C4H12Br6O4Ta2 (P-1) by rev-vdW-DF2 (remark: doubtful) => mh* (harmonic average over directions) 5.384 m_0
Li4Nb4SO7 (Cm), +1.5% biaxial strain in the (001) plane by BEEF-vdW => mh* (harmonic average over directions) 0.754 m_0
GaLuO3 (Cmcm) by AM05 => mh* (harmonic average over directions) 1.062 m_0
CsAu (Pm-3m), at 8 GPa by PBEsol => mh* (harmonic average over directions) 0.026 m_0
Cd5ZnS3Se3 (P3m1) by PBEsol+D3(BJ) => mh* (harmonic average over directions) 0.217 m_0
SbGaS3 (R3m) by r2SCAN+D3(BJ) => mh* (harmonic average over directions) 0.669 m_0
BaHfSn2O6 (P4mm) by OFR2 (remark: doubtful) => mh* (harmonic average over directions) 1.808 m_0
CsRbNaYCl6 (F-43m), -2.4% biaxial strain in the (001) plane, other dimensions held by PBEsol (remark: doubtful) => mh* (harmonic average over directions) 1.567 m_0
Cd2Be4Se3Te3 (P3m1) by MS-B86bl => mh* (harmonic average over directions) 0.377 m_0
SrBiF5 (Immm) by PBEsol => mh* (harmonic average over directions) 0.637 m_0
SrHOCl (P6_3mc) by r2SCAN+D3(BJ) (remark: doubtful) => mh* (harmonic average over directions) 4.614 m_0
Mg2HfO4 (C2/m) by r²SCAN => mh* (harmonic average over directions) 0.925 m_0, median photon energy of the optical transitions 10.24 eV
LaYAl2O6 (Imm2), at 6 GPa by rev-vdW-DF2 (remark: doubtful) => mh* (harmonic average over directions) 1.034 m_0
4H-carborundum by GLLB-SC => mh* (harmonic average over directions) 0.609 m_0 [expt.: hole mass = 1 m_e (4H, 300 K)]
As4SO7 (P-1) by r2SCAN+D3(BJ) => mh* (harmonic average over directions) 1.588 m_0
SrBi2TiO6 (R3) by AM05 => mh* (harmonic average over directions) 2.840 m_0
KTaO3 (Pm-3m) by vdW-DF3-opt1 (remark: doubtful) => mh* (harmonic average over directions) 1.463 m_0
SnPbMg2Se2Te2 (P3m1), -3% biaxial strain in the (0001) plane, other dimensions held by LDA => mh* (harmonic average over directions) 0.489 m_0
magnesium titanium trioxide (R32), ordered R32 structure with 12% unlike-atom pairs by r²SCAN => mh* (harmonic average over directions) 1.671 m_0, energy relative to the R-3 ordering with 25% unlike pairs 188.2 meV atom⁻¹
orthophosphoric acid (Cm), under an applied pressure of 4 GPa by LDA => mh* (harmonic average over directions) 2.219 m_0
Ba2Zn2PAsO (Cm) by PBEsol (remark: doubtful) => mh* (harmonic average over directions) 0.389 m_0
magnesium hafnate (P4mm) by LDA+U (remark: doubtful) => mh* (harmonic average over directions) 1.716 m_0
In2GaSe2S (P3m1) by rev-vdW-DF2 => mh* (harmonic average over directions) 0.124 m_0, GH 16.07 GPa, VRH Young's modulus 40.49 GPa, C11 72.98 GPa, C12 22.10 GPa
BiTeF (P3m1) by r2SCAN+D3(BJ) => mh* (harmonic average over directions) 0.453 m_0, median photon energy of the optical transitions 3.778 eV
NaFeAlH6 (P312), under biaxial strain of +0.75% in the (0001) plane by PBEsol (remark: doubtful) => mh* (harmonic average over directions) 7.352 m_0
WSe2 (P-6m2), +3.6% shear strain between [11-20] and [1-100] by GFN1-xTB (tight binding) => mh* (harmonic average over directions) 0.920 m_0, E(ε) − E(0) 6.030 meV atom⁻¹, tangential stress 2.763 GPa [expt.: WSe2 (monolayer, P63/mmc): hole mass = 0.45 m_e (monolayer, temperature dependence of Shubnikov-de Haas oscillation amplitude)]
InGaAl2Sb4 (R3m) by rSCAN => mh* (harmonic average over directions) 0.107 m_0
Na3VTe4 (I-43m) by r²SCAN => mh* (harmonic average over directions) 0.356 m_0, GH 3.16 GPa, VRH Young's modulus 8.97 GPa, C11 30.12 GPa, C12 13.75 GPa
Cs5AuAs2 (R-3m) by MN15-L => mh* (harmonic average over directions) 0.724 m_0
ScTlTe2O8 (P-3m1) by MS0 (remark: doubtful) => mh* (harmonic average over directions) 3.528 m_0
SnZrO3 (P4mm), +1% uniaxial strain along [110] by r²SCAN => mh* (harmonic average over directions) 0.554 m_0
Li2PbGeS3Se (Cmm2), Cm order with 44% unlike pairs by PBEsol (remark: doubtful: it relaxed to a cell whose proportions differ from the given one's by over 8%) => mh* (harmonic average over directions) 0.507 m_0, energy relative to the Cm ordering with 50% unlike pairs 2.476 meV atom⁻¹